Simulation summary

With r²SCAN, we obtain for IrPtGe2 (Pmn21) (at 9 GPa) a longest distance from Ir to its first shell of neighbours of 3.031 Å and a change in volume of -4.329 %.
Calculations on PbZrBa$_2$O$_6$ (No. 123) (under biaxial strain of -1% in the (110) plane) with vdW-DF-C09 yield an energy relative to the unstrained cell of 3.042 meV/atom and a mean in-plane stress, positive in tension of -3.236 GPa.
Calculations on MgZnO2 (Cm) (+4.5% uniaxial strain along [010]) with GGA-PBE yield a volume of 12.4 Å³/atom.
Calculations on Ca$_6$As$_2$Cl$_3$Br$_3$ (No. 47) with GGA-PBEsol yield an energy relative to the P-4m2 order of 2.682 meV/atom and a hole mass (harmonic mean over directions) of 0.358 m_e.
With HSE, we obtain for α-quartz silicon(IV) oxide (No. 154) a theoretical smallest direct gap of 7.990 eV. Measurements on SiO2 (P42/mnm) find an optical gap of 8.75 eV (single crystal, 290 K, optical absorption threshold).
With GGA-PBE, we obtain for SnTi$_2$Pb$_3$O$_9$ (No. 8) a hole mass (harmonic mean over directions) of 0.673 m_e.
Calculations on ordered Hf$_{0.5}$Zr$_{0.5}$Se$_2$ (No. 166) (under biaxial strain of +1% in the (0001) plane) with r²SCAN yield a theoretical band gap of 0.00 eV.
Calculations on In2GaAlO6 (Cm) (-2.4% biaxial strain in the (100) plane) with SevenNet-l3i5 (machine-learned potential) yield a volume of 12.1 Å³/atom.
Calculations on Ni$_3$PdSi$_2$ (No. 164) with LAK yield a density of states within about 0.2 eV of the Fermi level of 0.519 states/eV per atom.
Calculations on face-centered cubic metallic silver with DFT-LDA yield a Poisson's ratio (Hill average) of 0.369, a longitudinal speed of sound in a polycrystal of 4.126 km/s, a transverse speed of sound in a polycrystal of 1.881 km/s and an elastic Debye temperature of 249.0 K. Measurements on it find a Poisson's ratio of 0.367 (isotropic), a longitudinal speed of sound of 3600 m/s (typical value), a transverse speed of sound of 1590 m/s (from measured elastic properties) and a Debye temperature of 225 K (fcc).
Calculations on GeIn$_2$Sb$_2$Te$_7$ (No. 156) with r2SCAN+rVV10+SOC yield a volume of 31.0 Å³/atom.
Calculations on lanthanum lutetium oxide (LaLuO$_3$) (No. 156) ((0001) biaxial strain, ε$_∥$ = +2.4%, ε$_⊥$ = 0) with MACE-MPA-0 (machine-learned potential) (remark: without LO-TO splitting) yield a highest zone-center phonon of 492 cm-1.